Ba2NdNbO6 (C2/m) was studied in GGA-PBE, where its volume equals 16.0 Å³/atom. Experimentally, it has a volume of 15.69 Å³/atom (diffraction).
FeAl (Pm-3m) (+1.2% biaxial strain in the (001) plane) was studied in LDA, where its magnetic moment equals 0.35 μB/atom.